{"formula": "TaFe2As3", "sg": "I4/mmm, No. 139", "xc": "r²SCAN+rVV10", "volume per atom [Å3/atom]": 16.6}
{"formula": "MnCoGa8", "sg": "Pm-3m, No. 221", "xc": "DFT-r2SCAN", "volume per atom [Å3/atom]": 17.0}
{"formula": "BaPdAl2O5", "sg": "Cmcm, No. 63", "xc": "DFT-r2SCAN", "volume per atom [Å3/atom]": 13.3}
{"formula": "infinite-layer SrFeO2", "sg": "P4/mmm, No. 123", "xc": "r²SCAN+U", "volume per atom [Å3/atom]": 13.9, "experiment": "volume 13.84 Å³/atom (diffraction)"}